{"compound": "trigonal NbWS₃Se", "space_group": "P3m1", "method": "v2-sregTM", "near-Fermi-level density of states (DOS, window half-width ≈ 0.2 eV) [states/eV per atom]": 0.468}
{"compound": "AgHS", "space_group": "Aem2", "method": "r²SCAN+D3(BJ)", "formation enthalpy [eV/atom]": -0.2}
{"compound": "SiO2", "space_group": "P21", "method": "r²SCAN", "lowest ω_opt(Γ) (< 0 if imaginary) [1/cm]": 51.97, "mean clamped-ion dielectric constant": 2.153, "isotropically averaged refractive index n(λ → ∞)": 1.467, "experiment": "SiO2 (amorphous): refractive index = 1.46 (infrared); SiO2 (α-quartz, P3121): electronic permittivity = 2.4"}
{"compound": "Mg2Si3GeO10", "space_group": "P-1", "method": "r²SCAN", "formation enthalpy [eV/atom]": -2.8}
{"compound": "trigonal RbNaZn₂P₂", "space_group": "P-3m1", "method": "GAM", "formation enthalpy [eV/atom]": -0.2}
{"compound": "tetragonal ordered CdSe₀.₅Te₀.₅", "space_group": "P-4m2", "method": "PBEsol", "volume [Å3/atom]": 31}
{"compound": "tetragonal NiTa₇", "space_group": "P4/mmm", "method": "PBEsol", "C33 [GPa]": 286.6, "C44 [GPa]": 85.60, "Poisson's ratio (Hill)": 0.337, "polycrystalline longitudinal elastic wave velocity vl [km/s]": 4.370, "transverse wave speed cT in a polycrystalline solid [km/s]": 2.167, "Debye temperature from elastic constants [K]": 283.1}
{"compound": "orthorhombic K₂AuBi", "space_group": "Cmcm", "method": "PET-OMAD-S (machine-learned potential)", "compression modulus [GPa]": 16}
{"compound": "orthorhombic Hf₂TiRu₃Fe₃Sn₃", "space_group": "Imm2", "method": "PBEsol", "near-Fermi-level density of states (DOS, window half-width ≈ 0.4 eV) [states/eV per atom]": 0.375, "G_VRH [GPa]": 109.8, "VRH Young's modulus [GPa]": 280.4, "Poisson's ratio (Hill)": 0.277, "polycrystalline longitudinal elastic wave velocity vl [km/s]": 5.596, "transverse wave speed cT in a polycrystalline solid [km/s]": 3.109}
{"compound": "rutile tin dioxide", "system": "uniaxial [100] strain of -1.2%", "method": "r²SCAN", "lowest ω_opt(Γ) (< 0 if imaginary) [1/cm]": 118.3, "directionally averaged lattice thermal conductivity κL at 300 K [W m-1 K-1]": 44.14, "in-plane (⊥ c) lattice thermal conductivity at 300 K [W m-1 K-1]": 37.70, "c-axis component of the lattice thermal conductivity tensor at 300 K [W m-1 K-1]": 57.03, "isotropic average of the lattice thermal conductivity tensor at 300 K in the absence of isotopic disorder [W m-1 K-1]": 46.62, "experiment": "unstrained SnO2 (P42/mnm): thermal conductivity = 0.311 W/(cm K) (ceramic, 315 K, 98 wt% SnO2, bulk density 6.5 g/cm3), thermal conductivity = 98 W/(m K) (along c, 300 K); unstrained SnO2 (rutile, P42/mnm): thermal conductivity = 55 W/(m K) (in the basal plane)"}
{"compound": "BaMg", "space_group": "P4/mmm", "method": "AM05", "near-Fermi-level density of states (DOS, window half-width ≈ 0.2 eV) [states/eV per atom]": 0.859, "mean Fermi velocity ⟨vF⟩ [10⁵ m/s]": 4.954}
{"compound": "tetragonal Ge₅Si", "space_group": "I-4m2", "system": "(001) in-plane biaxial strain of -0.8%", "method": "HSE06", "calculated band gap [eV]": 1.0}
{"compound": "rock salt zinc oxide", "space_group": "Fm-3m", "system": "uniaxial [001] strain of -0.5%", "method": "HSE06", "calculated band gap [eV]": 2.7, "experiment": "unstrained ZnO (adamantine, P63mc): band gap = 3.3 eV (300 K)"}
{"compound": "tetragonal PtZn₃", "space_group": "I4/mmm", "method": "HSE06", "calculated band gap [eV]": 0.0}
{"compound": "Rh2CuAl", "space_group": "P4/mmm", "system": "on the lattice of Ni2CuAl", "method": "LDA", "calculated band gap [eV]": 0.0}
{"compound": "rhombohedral PbCdSe₂", "space_group": "R3m", "method": "vdW-DF2", "formation enthalpy [eV/atom]": -0.5}
{"compound": "orthorhombic ordered MgS₀.₂₅Te₀.₇₅", "space_group": "Amm2", "method": "r²SCAN", "electron effective mass m* [m_0]": 0.27}
{"compound": "monoclinic titanium monosilicide", "space_group": "P2₁/m", "method": "r²SCAN", "volume [Å3/atom]": 15}
{"compound": "rhombohedral GaBP₂", "space_group": "R3m", "system": "uniaxial [1-100] strain of -1.5%", "method": "PET-MAD-S 1.6+D3(BJ) (machine-learned potential)", "E_strain [meV atom⁻¹]": 2.159, "uniaxial stress σ (positive in tension) [GPa]": -2.991}
{"compound": "Cs2ZnGeTe4", "space_group": "I-42m", "system": "on the lattice of Cs2ZnSnTe4", "method": "GW (G0W0 from PBE)", "calculated band gap [eV]": 1.9}
{"compound": "monoclinic YScIn₂N₄", "space_group": "C2/m", "method": "WC", "calculated minimum direct energy gap [eV]": 1.926}
{"compound": "triclinic Hg₂InAlF₄", "space_group": "P1", "method": "PBEsol", "remark": "doubtful", "volume [Å3/atom]": 23}
{"compound": "galena (lead sulfide)", "space_group": "Fm-3m", "system": "[110], [001] shear strain component = +1.5%", "method": "rev-vdW-DF2", "calculated band gap [eV]": 0.4, "experiment": "unstrained PbS (Fm-3m): band gap = 0.41 eV (powder, diffuse reflectance)"}
{"compound": "monoclinic Rb₃LaI₆", "space_group": "C2/m", "method": "PBEsol", "mean clamped-ion dielectric constant": 3.190, "isotropically averaged refractive index n(λ → ∞)": 1.786}
{"compound": "orthorhombic Zn₃Ta₂O₈", "space_group": "Cmce", "method": "LDA+U", "remark": "doubtful", "hole conductivity effective mass (directional harmonic mean) [m_0]": 2.250}
{"compound": "rhombohedral HfCoNiSi₃", "space_group": "R3m", "system": "(0001) in-plane biaxial strain of -1%", "method": "LDA", "volume [Å3/atom]": 14}
{"compound": "rhombohedral ordered HgSe₀.₈Te₀.₂", "space_group": "R3m", "system": "uniaxial [0001] strain of -1.2%", "method": "r²SCAN", "a [Å]": 4.445, "c-axis lattice parameter [Å]": 53.60, "volumetric mass density [g/cc]": 7.858, "mean distance to the closest neighbouring atom [Å]": 2.685, "minimum first-shell distance around Se [Å]": 2.652, "first-shell Se bond distance (max.) [Å]": 2.697}
{"compound": "monoclinic YScO₄", "space_group": "Cm", "system": "(010) in-plane biaxial strain of +2%", "method": "PBEsol", "E_strain [meV atom⁻¹]": 6.379, "direction-averaged in-plane stress σip (positive for tension) [GPa]": 4.524}
{"compound": "cubic inverse perovskite Sr₃GeO", "method": "SevenNet-0 (machine-learned potential)", "formation enthalpy [eV/atom]": -1.4}
{"compound": "hexagonal Nb₄SiGeC₂", "space_group": "P-6m2", "method": "SG4", "volume [Å3/atom]": 14}
{"compound": "triclinic Ba₂Ga₂Al₂Se₃S₅", "space_group": "P1", "method": "r²SCAN", "volumetric mass density [g/cc]": 3.769, "mean distance to the closest neighbouring atom [Å]": 2.443, "a [Å]": 6.051, "lattice parameter b [Å]": 7.934, "c-axis lattice parameter [Å]": 7.942, "S–neighbour distance averaged over the 2 closest atoms [Å]": 2.281}
{"compound": "orthorhombic Sr₃AsSb", "space_group": "Pmmn", "system": "cell parameters taken from Sr₃AsBi", "method": "PBEsol", "calculated band gap [eV]": 0.8}